How well do first-principles methods describe C5H7N2O3PZn (P21/c)?

Volume. Calculations give 9.65 Å³/atom with r2SCAN+rVV10. Measurements give 10.29 Å³/atom (293 K, diffraction).